Task: estimate the PBEsol+DMFT at 600 K with U = 12 eV, paramagnetic result for Li2CoO3 (space group C2/m) (u: 12.0, double counting: following, kelvin: 600).
Answer: DMFT spectral gap in the paramagnetic state 0.3 eV, largest screened local moment along one axis from paramagnetic DMFT 1.0 μ_B and maximum root-mean-square z component of the instantaneous local moment in DMFT 1.57 μ_B

Task: estimate the DFT-PBE result for the strontium mercury oxide SrHgO2 (space group No. 166).
Answer: formation energy -1.7 eV per atom

Q: What does r2SCAN+U give for FeB2O3F2 (space group Cm)?
A: The maximum local magnetic moment is 3.45 μ_B, the μ_0M_s is 0.00 T and the energy gain of the FM state over the most stable alternative spin configuration is -1 meV per magnetic atom.

Task: estimate the r2SCAN+rVV10 result for the rubidium silver iron chloride Rb2AgFeCl6 (space group No. 225).
Answer: cell volume per atom 25 A^3/atom

Q: What does DFT-PBE give for intermetallic Y3Sn (space group No. 194)?
A: The magnetic moment per atom is 0.3 μ_B/atom.

Q: What does DFT-r2SCAN give for BiF3 (space group Pnma)?
A: The cell volume per atom is 13 A^3/atom.
When BiF3 (Fm-3m) is measured, the volume is 12.09 Å³/atom (295 K, diffraction).

Task: estimate the r2SCAN+U result for Fe3V2SbO12 (space group No. 9).
Answer: magnetic moment per atom 0.0 μ_B/atom

Q: What does DFT-r2SCAN give for intermetallic GaAl3 (space group No. 166)?
A: The magnetic moment per atom is 0.0 μ_B/atom.

Q: What does DFT-r2SCAN give for the sodium nickel fluoride Na2NiF4 (space group No. 14) (element: Na)?
A: The energy above hull (E_hull) of the Na-free host framework is 40 meV/atom.

Q: What does r2SCANh give for Cs2Ti(TeO3)3 (space group No. 176)?
A: The formation energy is -1.7 eV per atom.

Q: What does r2SCAN+D3 give for Mg(OH)2·H2O (space group No. 4)?
A: The cell volume per atom is 7 A^3/atom.

Task: estimate the DFT-r2SCAN result for the lithium copper arsenide Li2CuAs (space group No. 216).
Answer: magnetic moment per atom 0.0 μ_B/atom

Task: estimate the DFT-r2SCAN result for intermetallic Gd2Pd4PtHg (space group No. 47).
Answer: magnetic moment per atom 0.0 μ_B/atom

Task: estimate the optB86b-vdW result for the silver oxide Ag3O (space group No. 162).
Answer: formation energy -0.1 eV per atom

Q: What does DFT (LDA) give for the scandium cobalt boride ScCo2B2 (space group No. 139) (compare: mixture)?
A: The volume in the local-density approximation is 9.64 A^3/atom and the energy of formation ΔEf (DFT-LDA) is -0.724 eV per atom.

Q: What does r2SCAN+U give for Mn5O8 (space group R-3)?
A: The formation energy is -2.0 eV per atom.